First-principles data

Si5C3 (I-42m, #121) / optB88-vdW / theoretical lowest direct bandgap 0.424 eV
TiLi2N2 (P-3m1, #164), -1.2% uniaxial strain parallel to [1-100] / DFT-PBEsol / theoretical lowest direct bandgap 1.443 eV
InNaAg2I4 (P2/m, #10) / DFT-HSE06 / theoretical lowest direct bandgap 2.666 eV
PtTiSi (F-43m, #216), P = 8 GPa / DD-r²SCANH / theoretical lowest direct bandgap 2.476 eV
ordered Cd0.6Mg0.4S0.2Se0.8 (R3m, #160) / HISS / theoretical lowest direct bandgap 2.401 eV / hole eff. mass (directional harmonic avg.) 0.455 m₀
Mg3NSb (Pm-3m, #221) / DFT (LDA) / theoretical lowest direct bandgap 0.982 eV [lab value: Mg3NSb (Pm-3m): smallest direct gap = 1.3 eV (film, 295 K, optical absorption onset)]
Ag2CdGeTe2Se2 (C2) / DFT-HSE06 / theoretical lowest direct bandgap 0.729 eV
BSe (boron monoselenide) (R-3m, #166), under biaxial strain of +0.8% in the (0001) plane / HSE06+D3(BJ) / theoretical lowest direct bandgap 3.819 eV / strain energy per atom 1.688 meV/atom / mean in-plane stress (negative in compression) 2.309 GPa
SnCaSeO6 (P312, #149) / evGW0@PBEsol / theoretical lowest direct bandgap 5.139 eV
YVO4 (yttrium vanadate) (I4_1/amd, #141), under biaxial strain of -4.5% in the (001) plane / DD-r²SCANH / theoretical lowest direct bandgap 5.454 eV [lab value: unstrained YVO4 (I41/amd): band gap = 3.8 eV]
Cs2RbScF6 (Fm-3m) / TM / theoretical lowest direct bandgap 6.768 eV
SnGeSTe (R3m), +2.4% biaxial strain in the (0001) plane, other dimensions held / DFT-HSE06 (remark: doubtful: the k-points may have missed a band edge, or a crossing of bands) / theoretical lowest direct bandgap 0.495 eV